DFT results

| Crystal | Symmetry | System | lab value | Theory | Remark | Result |
|---|---|---|---|---|---|---|
| orthorhombic In2TeMoO8 | Cmmm | - | - | SOGGA11 | - | atomic volume 13.1 Å³/atom |
| rhombohedral Sc2GeTe4 | R-3m | - | - | HSE06+D3(BJ) | - | theoretical band-gap energy 0.00 eV |
| rhombohedral MgHg2Zn2Te5 | R3m | - | - | r2SCAN+D3(BJ) | - | theoretical band-gap energy 0.71 eV |
| tetragonal CaAl2GaSi | I4mm | same cell size and shape as BaAl2GaSi | - | GGA-PBEsol | - | wavenumber of the lowest-lying optical phonon at the Brillouin zone centre (negative if imaginary) 89.76 cm⁻¹ |
| tetragonal Fe2Ni3Ag | P4/mmm | - | - | r²SCAN | doubtful: it relaxed to a cell whose proportions differ from the given one's by over 8% | wavenumber of the lowest-lying optical phonon at the Brillouin zone centre (negative if imaginary) 88.43 cm⁻¹ |
| rhombohedral Sb3GaAlN5 | R3m | - | - | r²SCAN | - | volumetric mass density 5.906 g/cm3; ⟨d_NN⟩ 2.036 angstrom; lattice constant a 3.220 angstrom; unit-cell parameter c 49.97 angstrom; mean Sb-site bond distance (CN = 4) 2.303 angstrom |
| tetragonal SrCa2Zn | P4mm | - | - | GGA-PBEsol | - | stiffness matrix element C13 14.38 GPa; stiffness matrix element C33 34.45 GPa; stiffness matrix element C44 14.89 GPa; isotropically averaged Drude plasma energy 3.420 eV; Drude ħω_p (ab-plane component) 3.358 eV; intraband plasma energy for polarisation parallel to the c axis 3.541 eV |
| Zn2HgTe3 | I212121 | - | - | rVV10 | - | density of electronic states g(E) within roughly 0.4 eV on either side of the Fermi level 0.066 states/eV per atom |
| Al6PAs2Sb3 | P3m1 | +0.75% biaxial strain in the (0001) plane | - | r²SCAN | - | lattice constant a 4.186 angstrom; unit-cell parameter c 20.53 angstrom; volumetric mass density 3.773 g/cm3; ⟨d_NN⟩ 2.513 angstrom; smallest first-neighbour distance of arsenic 2.471 angstrom; longest As bond length in the first coordination shell 2.536 angstrom |
| tetragonal Ag2AlBS4 | I-4 | -0.75% biaxial strain parallel to (001) | - | r²SCAN | - | ε_s 8.4 |
| orthorhombic RbTe | Pbam | - | - | r2SCAN+D3(BJ) | doubtful | ε_∞ (isotropic average) 5.506; direction-averaged n(0) 2.346 |
| α-titanium | P6_3/mmc | - | volume 17.64 Å³/atom (diffraction) | AM05 | - | atomic volume 16.9 Å³/atom |
| rhombohedral KLi2P | R3m | - | - | GGA-PBEsol | - | Hill shear modulus 12.74 GPa; Young's modulus (Voigt–Reuss–Hill average) 32.44 GPa; stiffness matrix element C11 74.54 GPa; stiffness matrix element C12 11.72 GPa; stiffness matrix element C13 0.58 GPa |
| rhombohedral Pb2CdSnSe4 | R-3m | - | - | PET-OMat-S (machine-learned potential) | - | compression modulus 49 GPa |
| cubic HfGe | Fm-3m | - | - | MS2 | - | density of electronic states g(E) within roughly 0.2 eV on either side of the Fermi level 0.265 states/eV per atom; ⟨v_F⟩ 4.953 10⁵ m/s |
| cubic TaRhRuCu | F-43m | - | - | OFR2 | - | E_f -0.26 eV atom⁻¹ |
| rhombohedral HfNb2Si2C5 | R3m | - | - | PET-OMat-S (machine-learned potential) | without LO-TO splitting | ω_max(Γ) 806 cm⁻¹ |
| orthorhombic aluminum orthoniobate (AlNbO4) | Pnc2 | +1.6% uniaxial strain parallel to [100] | - | GGA-PBEsol | - | E_strained − E_unstrained 2.439 meV atom⁻¹; σ_uniaxial (tensile > 0) 4.868 GPa |
| monoclinic ordered Ga0.5Al0.5P | P2/m | - | - | GGA-PBEsol | - | E_f -0.28 eV atom⁻¹ |
| cubic InSnSb | F-43m | same cell size and shape as InSnBi | - | LDA | - | wavenumber of the lowest-lying optical phonon at the Brillouin zone centre (negative if imaginary) 66.61 cm⁻¹ |
| HfZrS2Se2 | P1 | - | - | evGW0@r2SCAN | - | theoretical band-gap energy 1.55 eV |
| Lu2Zn2AsSbO2 | P4mm | - | - | HSE | - | theoretical minimum direct band gap 1.147 eV |
| cubic TaNiCo4 | F-43m | - | - | r²SCAN | doubtful | atomic volume 11.9 Å³/atom |
| tetragonal Cu4TiTe4 | I-42m | - | - | PET-OMat-S (machine-learned potential) | - | E_f -0.29 eV atom⁻¹ |
| cubic LuPd2Sn | Fm-3m | [001]–[110] shear strain: +0.75% | - | r2SCAN+SOC | - | density of electronic states g(E) within roughly 0.2 eV on either side of the Fermi level 0.411 states/eV per atom; ⟨v_F⟩ 6.025 10⁵ m/s; E_strained − E_unstrained 0.122 meV atom⁻¹; shear stress σ_s 0.294 GPa |
| KNaZn2Sb2 | P-3m1 | - | - | r²SCAN | - | m_e* 0.09 m_e |
| hexagonal HfPt2Ga | P6_3/mmc | - | - | BLYP | - | E_f -0.95 eV atom⁻¹ |
| rhombohedral ScAgSeTe | R-3m | at a pressure of 1 GPa | - | GGA-PBEsol | doubtful | ε_s 25.3 |
| rhombohedral ordered Hf0.75Zr0.25Cl2 | R3m | - | - | optB88-vdW | - | theoretical band-gap energy 0.80 eV |
| tetragonal BeCu2Cl4 | I-42m | - | - | SCAN | doubtful: it includes the strain energy of another functional's geometry | E_f -1.03 eV atom⁻¹ |
| hexagonal Ti6Al2C | P-62m | - | - | HSE | - | wavenumber of the lowest-lying optical phonon at the Brillouin zone centre (negative if imaginary) 133.1 cm⁻¹ |
| rhombohedral Ba2BN2H | R-3m | - | - | LDA | - | atomic volume 20.8 Å³/atom |